Computed values

Compound; Space group; System; Theory; V/N [Å³ per atom]; measured
HgZn2S3; P6_3mc; -; PBE; 22.3; -
GaBS2; P-6m2; -; rev-vdW-DF2; 17.3; -
CuSn7O8; I4mm; -; PBE+D3(BJ); 17.0; -
InGaS2; P-6m2; -; PET-OMat-S+D3(BJ) (machine-learned potential); 23.8; -
GeSn2C2; R3m; -; rev-vdW-DF2; 17.4; -
Mg5STe4; I4/mmm; -; PBE; 25.1; -
Ni2CuSn; R3m; -2% biaxial strain parallel to (0001); SevenNet-0 (machine-learned potential); 13.2; unstrained Ni2CuSn (Fm-3m): volume 13.05 Å³/atom (diffraction)
wurtzite AlAs; P63mc; -3% biaxial strain in the (0001) plane; GFN1-xTB (tight binding); 20.8; unstrained AlAs (F-43m): volume 22.67 Å³/atom (diffraction)
CuAu-ordered InGaSb2; P-4m2; -; PET-MAD-S 1.6 (machine-learned potential); 31.9; -
CaPbZrTiO6; Pm; +2% biaxial strain in the (010) plane; MACE-MPA-0+D3(BJ) (machine-learned potential); 14.2; -
Hf4AuAgAl6; C2/m; +2% biaxial strain in the (001) plane; MACE-MPA-0 (machine-learned potential); 18.1; -
Sc2GaN3; C2/c; -; PET-OMAD-S+D3(BJ) (machine-learned potential); 10.4; -
Ga3AlAs4; Pmm2; +1% uniaxial strain along [100]; PET-OMAD-S (machine-learned potential); 22.9; -
La5Pb3Cl; P6_3/mcm; -; r2SCAN; 31.9; -
ZnCr2O4; I41/amd; +0.75% biaxial strain in the (001) plane; PBEsol; 10.2; unstrained ZnCr2O4 (Fd-3m): volume 10.32 Å³/atom (298 K, diffraction)
Mg3Ni3MnO8; R-3m; -; PBE+U; 10.0; -
Hg3Sb2; Pn-3m; -; PBE; 33.1; -
Sr2ZrTiO6; Fm-3m; -; PBE; 13.4; -
AgAlMo2O8; P2; -1.5% biaxial strain parallel to (001); MACE-MPA-0 (machine-learned potential); 11.5; -
RuCo3Si8; R-3m; at a pressure of 2 GPa; GFN1-xTB (tight binding); 14.2; -
Nb3CrN4; Imm2; at a pressure of 12 GPa; r2SCAN; 9.9; -
Mg5HgSe2Te4; P3m1; -; PBEsol; 31.1; -
CdTeO4; F-43m; at a pressure of 1.5 GPa; r²SCAN+rVV10; 30.3; -
Nb2CN; R-3m; -; AM05; 10.9; -